Computed values

With PBEsol, we obtain for BaSr2O3(10-10) surface [P-3m1] (9.6-Å-thick slab) a calculated lowest direct band-gap energy E_dir of 1.003 eV.
Calculations on a 2D sheet of ordered In0.5Ga0.5S [R3m] (1 monolayer) with PBE+D3(BJ) yield a calculated lowest direct band-gap energy E_dir of 2.109 eV.
With HSE06, we obtain for the (010) surface of In2Ga2AlP5 [Imm2] (4.0 Å film) a calculated lowest direct band-gap energy E_dir of 2.492 eV.
Calculations on Al5InP6(0 1 0) surface [Cm] (5.9-Å-thick slab) with PBEsol yield a calculated lowest direct band-gap energy E_dir of 0.450 eV.
Calculations on ordered Sn0.25Si0.25Ge0.5(1 0 0) surface [Pmn21] (H-capped slab of thickness 4.1 Å) with PBEsol yield a calculated lowest direct band-gap energy E_dir of 1.908 eV.
With HSE06@PBE, we obtain for 4H-SnS2 a calculated lowest direct band-gap energy E_dir of 2.206 eV. As measured, SnS2 (P-3m1) has a smallest direct gap of 2.88 eV (optical measurement).
With PBE0@PBE, we obtain for the (10-10) surface of 4H-SiC [P63mc] (8.0 Å film, hydrogen-capped) a calculated lowest direct band-gap energy E_dir of 4.424 eV. Experimentally, bulk SiC (cubic, F-43m) has a smallest direct gap of 6.0 eV (300 K).
Calculations on cubic BAs(1 1 0) surface (10.2-Å-thick slab) with HSE06 yield a calculated lowest direct band-gap energy E_dir of 2.411 eV. Experiment gives bulk BAs (zinc blende, F-43m) a smallest direct gap of 4.12 eV (300 K, spectroscopic ellipsometry).
Calculations on Y2O2Se [P-3m1] with PBE yield a calculated lowest direct band-gap energy E_dir of 2.466 eV.
Calculations on the (010) surface of Y2ScGaN4 [Cm] (6.5 Å film) with r2SCAN yield a calculated lowest direct band-gap energy E_dir of 1.494 eV.
With HSE06, we obtain for B2NP(11-20) surface [R3m] (8.7-Å-thick slab) a calculated lowest direct band-gap energy E_dir of 1.930 eV.
With PBE0@PBE, we obtain for the (11-20) surface of Mg2Zn2S3Se [P3m1] (5.9 Å film) a calculated lowest direct band-gap energy E_dir of 4.480 eV.